Formula; Symmetry; Case; experimental value; Method; Remark; Result
MoCaSrO4; No. 107; in the SrCaRuO4 lattice; -; DFT-PBE; -; average DOS within approximately ±0.2 eV of the Fermi level 0.328 states/eV per atom
alpha-tin(II) selenide; No. 62; ε_biax = +2.4% in the (100) plane; unstrained SnSe (Pnma): smallest direct gap 1.3 eV (bulk); DFT (LDA); -; calculated lowest direct band-gap energy E_dir 0.742 eV
AlY2InN4; No. 156; -; -; PW91; -; electron effective mass m* 0.17 m0
TiZrSrBaO6; No. 216; ε_biax = +1% in the (001) plane; -; GLLB-SC; -; calculated lowest direct band-gap energy E_dir 4.659 eV
FeBi2RuO6; No. 12; -; -; DFT-PBEsol; doubtful; average DOS within approximately ±0.2 eV of the Fermi level 0.627 states/eV per atom
TlBr (thallous bromide); No. 216; -; TlBr (Pm-3m): smallest direct gap 3.05 eV (optical); DFT-PBEsol; -; calculated lowest direct band-gap energy E_dir 2.910 eV
In2Ga5P7; R3m; +1.5% uniaxial strain along [1-100]; -; GFN1-xTB (tight binding); -; mean atomic volume 23.4 Å3/atom
Cs2S3 (dicesium trisulfide); No. 36; +2% (010) biaxial strain, out-of-plane dimension fixed; -; DFT-HSE06; -; calculated lowest direct band-gap energy E_dir 2.457 eV
calcite-type zinc carbonate; -; -; -; DFT (LDA); -; calculated lowest direct band-gap energy E_dir 4.393 eV
ZrRuSr2O6; No. 87; -; -; MACE-MPA-0 (machine-learned potential); without LO-TO splitting; highest-frequency Γ mode without LO–TO splitting 720 cm-1
Cu3Co3FeNb; No. 115; ε_[001] = -2.4%, uniaxial; -; DFT-PBEsol; -; "average DOS within approximately ±0.2 eV of the Fermi level 0.598 states/eV per atom; spin polarisation in the vicinity of the Fermi level -68.23 %; maximum site-projected spin moment 2.804 μ_B; energy difference ΔE with respect to the unstrained lattice 3.346 meV/atom; uniaxial stress (+ tensile, − compressive) -3.603 GPa"
Li6BSi2; No. 189; in the Ti6BSi2 lattice; -; rSCAN; -; average DOS within approximately ±0.2 eV of the Fermi level 0.440 states/eV per atom
ordered Ge0.5Si0.5O2; No. 69; 12 GPa; -; DFT-PBEsol; -; calculated electronic band gap 4.66 eV
AlB5P6; P-62m; -; -; DFT (LDA); -; mean atomic volume 16.3 Å3/atom
ordered Sn0.5Si0.5O2; No. 65; -3% (001) biaxial strain, out-of-plane dimension fixed; -; DFT-PBEsol; -; "average nearest-neighbor distance 1.802 Å; d_min(Si–first shell) 1.706 Å; longest Si–X distance (X = first-shell neighbor) 1.850 Å"
ordered Hf0.75Zr0.25O2; No. 115; ε_biax = -2% in the (001) plane; -; DFT-PBE; -; "lattice parameter along the a axis 3.535 Å; lattice parameter c 10.58 Å; mass density 9.484 g cm⁻³; average nearest-neighbor distance 2.058 Å; d_min(O–first shell) 2.058 Å; longest O–X distance (X = first-shell neighbor) 2.059 Å"
Ru11Rh; Pmm2; -; -; DFT-r2SCAN; -; average DOS within approximately ±0.4 eV of the Fermi level 0.816 states/eV per atom
Sc2Pd2Pb; P4/mbm; -; -; PET-OMat-S (machine-learned potential); -; formation energy -0.77 eV per atom
Fe4Os4La3B6; No. 42; -; -; DFT-PBEsol; -; total magnetic moment per atom 0.16 μ_B/atom
HgZnSe2; P3m1; -; -; PBE+D3; without LO-TO splitting; highest-frequency Γ mode without LO–TO splitting 228 cm-1
VTaO4; No. 65; -; -; DFT-PBEsol; -; formation energy -2.66 eV per atom
Cs2PbSe3; C2/m; -; -; GLLB-SC; -; calculated lowest direct band-gap energy E_dir 1.969 eV
rhombohedral barium titanium oxide; No. 160; -; -; PET-OMat-S (machine-learned potential); -; energy difference ΔE with respect to the Amm2 phase -0.50 meV/atom
CdBa2TeS6; No. 87; 4.5 GPa; -; DFT-PBEsol; -; relative volume change -7.420 %
ordered Ga0.5Al0.5P; No. 115; -; -; DFT-PBE; -; formation energy -0.52 eV per atom
Zn5S3SeTe; No. 44; ε_biax = -1% in the (001) plane; -; DFT-PBEsol; -; calculated electronic band gap 1.00 eV
SnGe4Si; No. 156; ε_biax = -1.5% in the (11-20) plane; -; PBE0; -; calculated electronic band gap 0.00 eV
ZrCl4 (zirconium(IV) chloride); No. 13; -; -; r2SCAN+D3(BJ); doubtful; electron effective mass m* 3.11 m0
β-tin Si; I41/amd; +2.4% uniaxial strain along [110], other dimensions held; -; DFT-PBE; -; "average DOS within approximately ±0.2 eV of the Fermi level 0.360 states/eV per atom; mean Fermi speed 12.63 10⁵ m/s; energy difference ΔE with respect to the unstrained lattice 6.027 meV/atom; uniaxial stress (+ tensile, − compressive) 4.922 GPa"
LaAlO3 (lanthanum aluminum oxide); No. 156; -; LaAlO3 (Pm-3m): volume 11.08 Å³/atom (diffraction); SevenNet-l3i5 (machine-learned potential); -; mean atomic volume 13.8 Å3/atom
ZrCe3O8; No. 15; +3.6% (010) biaxial strain, out-of-plane dimension fixed; -; DFT-PBEsol; doubtful; electron effective mass m* 6.51 m0
Al5Ni2; No. 139; ε_[110] = +2.4%, uniaxial; -; DFT-PBE; -; mean atomic volume 14.2 Å3/atom